Calculated properties

formula  symmetry  case  method  calculated bandgap energy [eV]  expt.
2H-WSe₂  -  uniaxial [11-20] strain of +3%, laterally clamped  MS-PBEl  1.07  unstrained WSe2 (layer-type, P63/mmc): band gap 1.2 eV
B2 PdCu  Pm-3m  at 4 GPa  HSE06 hybrid DFT  0.00  PdCu (Pm-3m) at ambient pressure: band gap 0 eV (metallic, no gap)
lithium niobite (NbLiO₂)  -  -  DFT-LDA  1.70  -
Y4AuZn  P4/mmm  -  DFT (PBEsol)  0.00  -
AlGa₅Ag₂  I4/mmm, #139  -  HSE12s  0.00  -
HfZrSe3Te  P3m1  +2% biaxial strain in the (0001) plane, other dimensions held  optPBE-vdW  0.00  -
CuZnSr₄O₆  C2/m, #12  -  HSE06 hybrid DFT  2.51  -
beta-MnNi  -  uniaxial [111] strain of +1.5%  HSE06 hybrid DFT  0.00  unstrained MnNi (L1_0, P4/mmm): band gap 0 eV (a metal, no gap)